crystal	space group	system	method	result	experiment
delta-SnAu	-	-	DFT (r2SCAN)	average volume per atom 23.0 Å³/atom	volume 22.35 Å³/atom (diffraction)
SrLaInSeS3	Pmc21	-	r2SCAN+rVV10	net spin moment 0.00 μB per atom	-
Y4Pa3As7	I4/mmm	-	DFT (r2SCAN)	shear modulus of elasticity 58 GPa; Young's modulus of elasticity 143 GPa	-
La2Re2O	Fd-3m	(110) surface	DFT (r2SCAN)	surface energy 1.18 J/m^2	-